{"compound": "tetragonal CuIn5Se8", "space_group": "P-42m, No. 111", "system": "+2% equibiaxial strain in (001)", "method": "PET-OMAD-S (machine-learned potential)", "ΔE vs. the undeformed cell [meV/atom]": 2.741, "mean in-plane stress (negative in compression) [GPa]": 0.786}
{"compound": "zinc-blende CdTe", "space_group": "F-43m", "method": "r²SCAN+rVV10", "calculated band gap Eg [eV]": 1.2, "observed": "band gap = 1.56 eV (bulk)"}
{"compound": "Ba2MgCrO6", "space_group": "P4/mmm", "method": "CHGNet 0.3.0 (machine-learned potential)", "volume per atom [Å³/atom]": 14}
{"compound": "Al2PSb", "space_group": "R3m", "method": "GLLB-SC", "calculated band gap Eg [eV]": 1.2}
{"compound": "Gd3Pt7B2", "space_group": "R-3m", "method": "PBE+U", "cell length a [Å]": 5.516, "cell length c [Å]": 23.11}
{"compound": "monoclinic AuIn4", "space_group": "C2/m, No. 12", "system": "+0.8% strain applied along the [010] axis", "method": "PBEsol", "cell length a [Å]": 6.155, "b lattice parameter [Å]": 3.596, "cell length c [Å]": 11.08, "D_calc [g cm⁻³]": 9.019, "avg. NN distance rNN [Å]": 2.932, "minimum distance from Au to its nearest neighbors [Å]": 2.803}
{"compound": "monoclinic Mo3Ag", "space_group": "P2/m, No. 10", "system": "-1.5% strain applied along the [100] axis", "method": "EAM (force field)", "volume per atom [Å³/atom]": 16}
{"compound": "Pb4SnS4Te", "space_group": "R3m", "system": "+4.5% uniaxial strain along [010], other dimensions held", "method": "PET-OMat-S (machine-learned potential)", "ΔE vs. the undeformed cell [meV/atom]": 11.66, "uniaxial stress σ (positive in tension) [GPa]": 2.827}
{"compound": "trigonal WPtS2Se2", "space_group": "P-3m1, No. 164", "method": "revPBE", "remark": "doubtful: it includes the strain energy of another functional's geometry", "formation enthalpy [eV atom⁻¹]": -0.2}
{"compound": "delafossite-type copper tantalum nitride", "method": "mBJ", "remark": "doubtful", "hole eff. mass (directional harmonic avg.) [mₑ]": 0.424}
{"compound": "MoAlN2", "space_group": "P4/mmm", "method": "PBEsol", "remark": "doubtful", "average DOS within approximately ±0.2 eV of the Fermi level [states/eV per atom]": 0.466, "mean Fermi speed [10⁵ m/s]": 5.791}
{"compound": "L12 Cu3Ag", "space_group": "Pm-3m, No. 221", "system": "+1% equibiaxial strain in (001)", "method": "LDA", "average DOS within approximately ±0.2 eV of the Fermi level [states/eV per atom]": 0.279}
{"compound": "tetragonal SrHfCu2Sb4", "space_group": "P4mm, No. 99", "system": "under 2 GPa pressure", "method": "PW91", "volume per atom [Å³/atom]": 23}
{"compound": "rhombohedral ordered AlAs0.5Sb0.5", "space_group": "R3m, No. 160", "system": "+0.75% equibiaxial strain in (0001)", "method": "MACE-MPA-0 (machine-learned potential)", "remark": "without LO-TO splitting", "highest phonon wavenumber at q = 0 (without LO–TO splitting) [cm-1]": 328}
{"compound": "monoclinic IrCoGeSi", "space_group": "P21, No. 4", "system": "uniaxial strain ∥ [001]: +2%, transverse dimensions constant", "method": "r2SCAN", "avg. NN distance rNN [Å]": 2.314, "minimum distance from Si to its nearest neighbors [Å]": 2.290, "maximum first-shell Si–neighbour separation r_max [Å]": 3.129}
{"compound": "Sn2SSe", "system": "sheet, +1.2% uniaxial strain along a shortest lattice vector", "method": "PBE", "ΔE vs. the undeformed cell [meV/atom]": 0.675, "uniaxial stress (tension positive) [N/m]": 0.407}
{"compound": "monoclinic Al5N2Sb2As", "space_group": "C2, No. 5", "method": "PET-MAD-S 1.6 (machine-learned potential)", "remark": "without LO-TO splitting", "highest phonon wavenumber at q = 0 (without LO–TO splitting) [cm-1]": 618}
{"compound": "tetragonal CrNbN2", "space_group": "P4/mmm, No. 123", "method": "PBEsol", "lowest zone-centre optic mode frequency (negative when imaginary) [cm-1]": 55.15}
{"compound": "orthorhombic ordered AlP0.25As0.75", "space_group": "Pmm2, No. 25", "system": "+2.25% equibiaxial strain in (001)", "method": "r2SCAN", "average electron effective mass [mₑ]": 0.34}
{"compound": "molybdenum (Mo)", "method": "r2SCAN", "bulk modulus K [GPa]": 273, "observed": "bulk modulus = 272 GPa (body-centred cubic, XRD in diamond-anvil cell)"}
{"compound": "tetragonal MnFeCo3Pd3", "space_group": "P4mm, No. 99", "system": "+0.8% equibiaxial strain in (001)", "method": "RPBE", "average DOS within approximately ±0.2 eV of the Fermi level [states/eV per atom]": 0.932, "spin polarization P close to the Fermi level [%]": -65.16, "largest local spin magnetic moment μ_spin [Bohr magnetons]": 3.752}
{"compound": "Mo2GaC MAX phase", "method": "PET-OMat-S (machine-learned potential)", "volume per atom [Å³/atom]": 13}
{"compound": "1T-iron(II) chloride", "space_group": "P-3m1, No. 164", "system": "initialized in the C2/m phase", "method": "LDA (VWN)", "average DOS within approximately ±0.2 eV of the Fermi level [states/eV per atom]": 0.834, "mean Fermi speed [10⁵ m/s]": 1.368, "spin polarization P close to the Fermi level [%]": -100, "largest local spin magnetic moment μ_spin [Bohr magnetons]": 3.492, "observed": "FeCl2 (rhombohedral, R-3m): ordered moment = 4.5 μB (for Fe, neutron diffraction)"}
{"compound": "PdTeSe", "space_group": "P3m1", "system": "-1.5% biaxial strain in the (0001) plane", "method": "PBE+D3(BJ)", "volume per atom [Å³/atom]": 21}
{"compound": "rhombohedral InGaO3", "space_group": "R3c, No. 161", "system": "uniaxial strain ∥ [0001]: +4.5%, transverse dimensions constant", "method": "PBE+D3", "average electron effective mass [mₑ]": 0.17}
{"compound": "rhombohedral VWN2", "space_group": "R-3m, No. 166", "method": "LAK", "remark": "doubtful", "average DOS within approximately ±0.2 eV of the Fermi level [states/eV per atom]": 0.779, "mean Fermi speed [10⁵ m/s]": 4.454}
{"compound": "trigonal CuGe2TiO5", "space_group": "P3m1, No. 156", "method": "r²SCAN+rVV10", "remark": "doubtful: it includes the strain energy of another functional's geometry", "formation enthalpy [eV atom⁻¹]": -1.6}
{"compound": "W2S3Se", "space_group": "P3m1", "system": "+3% uniaxial strain along [11-20], other dimensions held", "method": "PBE", "hole eff. mass (directional harmonic avg.) [mₑ]": 0.630}
{"compound": "tetragonal KCuH3", "space_group": "I4/mcm, No. 140", "system": "-1.2% strain applied along the [110] axis", "method": "PET-OMat-S+D3(BJ) (machine-learned potential)", "volume per atom [Å³/atom]": 11}
{"compound": "hexagonal ordered Si0.5Ge0.5", "space_group": "P-6m2, No. 187", "system": "-1.5% equibiaxial strain in (10-10)", "method": "GFN1-xTB (tight binding)", "volume per atom [Å³/atom]": 23}
{"compound": "tetragonal ordered Sn0.2Si0.8C", "space_group": "I-4m2, No. 119", "system": "ε_biax = +3% in the (100) plane, all other strains zero", "method": "GFN1-xTB (tight binding)", "average electron effective mass [mₑ]": 0.46}
{"compound": "orthorhombic HfTiW2Mo2", "space_group": "Imm2, No. 44", "method": "PBEsol", "volume per atom [Å³/atom]": 17}